Calculations on ordered Hg0.5Zn0.5S [P3m1, #156] (+1.6% biaxial strain in the (0001) plane) with PBE0@PBE yield a calculated band gap Eg of 1.98 eV.
Experimentally, SnSSe (alloy, P-3m1) has a band gap of 1.59 eV (nanostructure, diffuse reflectance). Calculations on SnSSe [Cm, #8] (+2.4% biaxial strain in the (100) plane) with HSE06@PBE yield a calculated band gap Eg of 1.13 eV.
Calculations on SnPtSe4 [P2/m, #10] (at 6 GPa) with PBE+D3(BJ) yield a calculated band gap Eg of 0.00 eV.
With GGA-PBEsol, we obtain for ordered Ge0.5Si0.5O2 [P6_3mc, #186] a calculated band gap Eg of 4.24 eV.